First-principles data

crystal	space group	case	theory	remark	result	observed
paraelectric SbSI	Pnma	-	r²SCAN0	-	electronic contribution to the dielectric constant 7.39	SbSI (phase not stated): electronic permittivity 10 (along c, 295 K)
AlB2-type hafnium diboride	P6/mmm, hexagonal	-	SCAN	-	B<sub>0</sub> 265 GPa	bulk modulus 282 GPa (powder, radial X-ray diffraction under pressure)
HgCl	I4/mmm	-	r2SCAN	without LO-TO splitting	ω<sub>max</sub>(Γ) 270 1/cm	highest zone-centre phonon 279 cm⁻¹ (Raman and infrared spectroscopy)
LiBO2	P21/c	-	r²SCANh	-	V/N 9.2 Å^3/atom	volume 9.26 Å³/atom (diffraction)
orthoferrite SmFeO<sub>3</sub>	Pnma, orthorhombic	-	r²SCAN+D4	in its own antiferromagnetic order; 4f moments left out	net magnetization 0.00 μB per atom	saturation moment per atom 0.0082 μB (orthoferrite, in a saturating field, weak ferromagnetic moment of canted antiferromagnet)
rocksalt hafnium nitride	-	-	HSEsol	-	elastic tensor component C<sub>33</sub> 662 GPa; elastic tensor component C<sub>44</sub> 135 GPa; elastic tensor component C<sub>66</sub> 135 GPa	C44 150 GPa (295 K, neutron scattering)
gold (Au)	-	-	revTPSS	-	compressional wave velocity v<sub>p</sub> 3.36 km/s; speed of sound (shear) 1.25 km/s; Debye temperature 163 K	longitudinal speed of sound 3.24 km/s (approximate), transverse speed of sound 1200 m/s (293 K, hard drawn), Debye temperature 165 K (fcc)
hexagonal InGaO3	P63/mmc	on the r2SCAN structure	DD-RSH-CAM with spin-orbit coupling	-	calculated smallest direct gap 4.70 eV	InGaO3 (β-Ga2O3 type, C2/m): band gap 3.3 eV (approximate)
Mg<sub>10</sub>Si<sub>3</sub>O<sub>14</sub>(OH)<sub>4</sub>	Pnn2, orthorhombic	-	vdW-DF3-opt2	-	elastic tensor component C<sub>33</sub> 273 GPa; elastic tensor component C<sub>44</sub> 87.2 GPa; elastic tensor component C<sub>66</sub> 86.6 GPa	-
Pb<sub>2</sub>VO<sub>2</sub>(SeO<sub>3</sub>)<sub>2</sub>Cl	P2<sub>1</sub>, monoclinic	-	BLYP	-	formation energy per atom -1.37 eV/atom	-
Cr7C3	Pnma	-	PBE+D3	-	net magnetization 0.00 μB per atom	-
monoclinic SmK3As2S8	C2/c	after r2SCAN+rVV10 structural relaxation	G0W0@HSE06	4f levels left out	calculated smallest direct gap 3.98 eV	band gap 2.2 eV (UV/vis/NIR spectroscopy)
spinel cadmium chromite	Fd-3m, cubic	-	revPBE+D3	-	V/N 11.5 Å^3/atom	volume 11.34 Å³/atom (diffraction)
spinel tin nitride	-	-	r²SCAN+D4	-	unit-cell parameter a 9.013 Å	a = 9.014 Å (powder X-ray diffraction)
LaNi<sub>12</sub>B<sub>6</sub>	Cmc2<sub>1</sub>, orthorhombic	-	revPBE	-	compressional wave velocity v<sub>p</sub> 6.32 km/s; speed of sound (shear) 3.46 km/s; Debye temperature 523 K	-
cerium cobalt boride CeCo3B2	P6/mmm, no. 191	-	vdW-DF-cx	-	V/N 10.8 Å^3/atom	volume 11.23 Å³/atom (diffraction)
Ba<sub>2</sub>GdInSe<sub>5</sub>	Cmc2<sub>1</sub>, orthorhombic	-	LDA	in its own antiferromagnetic order	net magnetization 0.00 μB per atom	-
daubréelite (iron chromium sulfide)	-	-	vdW-DF2	-	net magnetization 0.29 μB per atom	saturation moment per atom 0.227 μB (spinel)
silicon (Si)	-	-	OFR2	-	B<sub>0</sub> 95 GPa	bulk modulus 97.9 GPa (diamond anvil XRD)
B19 TiPt	-	-	optB88-vdW	-	unit-cell parameter a 4.636 Å; unit cell dimension b 2.769 Å; lattice constant c 4.871 Å	a = 4.55 Å (powder, X-ray diffraction, on the paper's own axes)
BiCuOSe	P4/nmm	-	HSEsol	-	calculated smallest direct gap 1.29 eV	-
KSi<sub>2</sub>P<sub>3</sub>	C2/c, monoclinic	-	HSE06+D3	-	V/N 21.5 Å^3/atom	volume 22.44 Å³/atom (296 K, diffraction)
rhombohedral arsenic	-	-	LDA, Reuss's bound, as under hydrostatic pressure	-	B<sub>0</sub> 56 GPa	bulk modulus 59 GPa
CeIn<sub>3</sub>	Pm-3m, cubic	-	LAK	in its own antiferromagnetic order	net magnetization 0.00 μB per atom	-
CuHg(SeO<sub>3</sub>)<sub>2</sub>	P2<sub>1</sub>/c, monoclinic	-	LAK	-	calculated VBM–CBM gap 1.97 eV	-
Ba6Ge25	P4132	-	PBE	-	formation energy per atom -0.30 eV/atom	-
BSb	F-43m	on the r2SCAN structure	B3LYP	-	calculated smallest direct gap 3.76 eV	-
La<sub>3</sub>LuSe<sub>6</sub>	Pnnm, orthorhombic	-	revPBE	-	V/N 28.2 Å^3/atom	volume 26.68 Å³/atom (193 K, diffraction)
Mg3Sb2	P-3m1	-	r²SCANh	-	calculated VBM–CBM gap 0.95 eV	band gap 0.82 eV (α, 298 K)
zinc chromite (ZnCr<sub>2</sub>O<sub>4</sub>)	Fd-3m, cubic	-	r²SCAN0	-	calculated smallest direct gap 6.14 eV	-
C-type scandium oxide	-	-	PBE+D3	-	B<sub>0</sub> 174 GPa	bulk modulus 189 GPa (powder, equation of state)
chalcopyrite zinc tin phosphide	-	-	r²SCAN+D4	-	ω<sub>max</sub>(Γ) with LO-TO splitting 364 1/cm	-